DFT results

EAM (force field) gives Mo₃Ti [Pm3̄n, No. 223] a bulk elastic modulus of 227 GPa.

DFT-LDA gives Al3P2As [P3m1] a bulk elastic modulus of 85 GPa.

MACE-MPA-0 (machine-learned potential) predicts that MoCu [P4/mmm] has a bulk elastic modulus of 232 GPa.

DFT-LDA gives InY₃N₄ [Pm3̄m, No. 221] a bulk elastic modulus of 179 GPa.

AM05 gives zinc-blende InP [F-43m] a bulk elastic modulus of 65 GPa. Measurements on it find a bulk modulus of 71.1 GPa (zincblende, ultrasonic).

GGA-PBE predicts that fcc platinum has a bulk elastic modulus of 258 GPa. When it is measured, the bulk modulus is 282.7 GPa (fcc, 300 K).

PET-OMat-S (machine-learned potential) gives Ga₃InSc₂N₆ [Pm, No. 6] a bulk elastic modulus of 188 GPa.

DFT-LDA predicts that HfBaO₂S [P4/mmm, No. 123] (at 3 GPa) has a bulk elastic modulus of 148 GPa.

SevenNet-0 (machine-learned potential) predicts that Zr₃HfO₈ [R3̄m, No. 166] has a bulk elastic modulus of 229 GPa.

PET-OMat-S (machine-learned potential) predicts that AlCdCuSc [F4̄3m, No. 216] has a bulk elastic modulus of 80 GPa.

GGA-PBE predicts that Na3LiI4 [R-3m] has a bulk elastic modulus of 16 GPa.

MACE-MPA-0 (machine-learned potential) gives Co₈GeSi₇ [R3, No. 146] a bulk elastic modulus of 245 GPa.

GGA-PBEsol predicts that In₂BSb₃ [P3̄m1, No. 164] has a bulk elastic modulus of 49 GPa.

PET-OMAD-S (machine-learned potential) gives AlIn₂SbAs₂ [P3m1, No. 156] a bulk elastic modulus of 51 GPa.

GGA-PBE gives hexagonal gadolinium(III) oxide [P3̄m1, No. 164] a bulk elastic modulus of 134 GPa. When Gd2O3 (cubic C-type, Ia-3) is measured, the bulk modulus is 118 GPa (Birch-Murnaghan fit with free pressure derivative 13.9, uncertainty 21 GPa, high-pressure XRD).

SevenNet-0 (machine-learned potential) predicts that Al₆NiCoRu [P3m1, No. 156] has a bulk elastic modulus of 123 GPa.

SevenNet-l3i5 (machine-learned potential) predicts that Pd₂MnBa [P4/mmm, No. 123] has a bulk elastic modulus of 59 GPa.

GGA-PBE gives cubic lead titanium oxide a bulk elastic modulus of 173 GPa. Experimentally, PbTiO3 (tetragonal perovskite, P4mm) has a bulk modulus of 85.7 GPa (X-ray diffraction).

DFT-LDA gives fcc copper (remark: doubtful) a bulk elastic modulus of 198 GPa. In experiments on it, the bulk modulus is 139 GPa (single crystal, from elastic constants).

rVV10 predicts that CuSnO2 [P4mm] has a bulk elastic modulus of 40 GPa.

PET-OMat-S (machine-learned potential) gives Pb2TiFeO6 [P4/mmm] a bulk elastic modulus of 145 GPa.

PET-OMAD-S (machine-learned potential) gives In6P3As2Sb [P-4m2] a bulk elastic modulus of 55 GPa.

MACE-MPA-0 (machine-learned potential) predicts that AlGaIn₂O₆ [R3, No. 146] has a bulk elastic modulus of 180 GPa.

AM05 predicts that TiCo [Pm3̄m, No. 221] (remark: doubtful) has a bulk elastic modulus of 199 GPa. In the lab, TiCo (Pm-3m) shows a bulk modulus of 154 GPa.

GFN1-xTB (tight binding) predicts that AlGa₂In₂N₅ [Imm2, No. 44] has a bulk elastic modulus of 90 GPa.

GGA-PBEsol predicts that TaZrSi₂ [P4/mmm, No. 123] has a bulk elastic modulus of 144 GPa.

PET-OMAD-S (machine-learned potential) predicts that Zn₂Cd₄S₅Te [P3m1, No. 156] has a bulk elastic modulus of 59 GPa.

rVV10 gives MoWO₆ [Pmc2₁, No. 26] a bulk elastic modulus of 65 GPa.

GGA-PBEsol predicts that GaIn₂P₃ [I4̄m2, No. 119] has a bulk elastic modulus of 72 GPa.

BLYP predicts that wurtzite gallium(III) antimonide [P6₃mc, No. 186] has a bulk elastic modulus of 35 GPa. In experiments on GaSb (F-43m), the bulk modulus is 56.43 GPa.

GGA-PBEsol predicts that ZnCdK₂P₂ [P6̄m2, No. 187] has a bulk elastic modulus of 36 GPa.

GGA-PBEsol predicts that wurtzite aluminium antimonide [P6₃mc, No. 186] has a bulk elastic modulus of 54 GPa. Measurements on AlSb (zincblende, F-43m) find a bulk modulus of 58.2 GPa.